Compound & Space group & Theory & Result & lab value \\
\hline
monoclinic InHfSbS₅ & P2₁/m, no. 11 & DFT-r2SCAN & E_form -1.0 eV atom⁻¹ & - \\
beta-Be₃N₂ & - & r²SCAN+rVV10 & volume 7 Å³/atom & Be3N2 (Ia-3): volume = 6.75 Å³/atom (diffraction) \\
trigonal Ga₂V₃S₆ & P-3m1, no. 164 & DFT-HSE06 & calculated E_gap 1.4 eV & - \\
tetragonal CaPb₂Cd₅O₈ & I4/mmm, no. 139 & DFT-r2SCAN & E_form -1.4 eV atom⁻¹ & - \\